Measurements on InN (P63mc) find a band gap of 0.7 eV (photoluminescence). wurtzite indium nitride [P6$_{3}$mc] was studied in mBJ, where its calculated widest DOS gap near the Fermi level E$_{F}$ equals 0.819 eV and its calculated HOMO-LUMO gap equals 0.819 eV. Within mBJ, CdHg$_{2}$Te$_{3}$ [C2] is found to have a calculated widest DOS gap near the Fermi level E$_{F}$ of 0.754 eV and a calculated HOMO-LUMO gap of 0.754 eV.